crystal & space group & method & remark & computed band gap [eV] & lab value \\
\hline
monoclinic indium telluride chloride (InTeCl) & No. 14 & HSE06 & - & 2.6 & - \\
rhombohedral CrTlS$_{2}$ & No. 160 & HSE06+D3 & - & 0.3 & - \\
monoclinic RuMg$_{2}$Li$_{3}$O$_{6}$ & No. 12 & r2SCAN & - & 1.5 & - \\
PdAu2I2Cl2 & P-1, no. 2 & r2SCAN+rVV10 & - & 1.1 & - \\
rhombohedral Al$_{2}$LuLaO$_{6}$ & No. 146 & DD-r2SCANH with spin-orbit coupling & - & 7.8 & - \\
tetragonal AlLi$_{2}$NaF$_{6}$ & No. 86 & HSE06 & - & 10.5 & - \\
Rb2Tl2In & I4/mmm & HSE06 & - & 0.0 & - \\
NdReB2O8 & P-1 & r2SCAN+rVV10 & 4f levels left out & 4.6 & - \\
BiO2 & C2/c & vdW-DF-cx & - & 1.1 & optical gap = 2.0 eV (monoclinic, powder, UV-Vis diffuse reflectance) \\
monoclinic CdCs$_{2}$IBr$_{3}$ & No. 11 & HSE06 & - & 4.4 & - \\
RbNaV2O6 & C2/c & r2SCAN & - & 3.6 & - \\
CuCo2S4 & Fd-3m & HSE06 & - & 0.0 & band gap = 0 eV (a metal, no gap) \\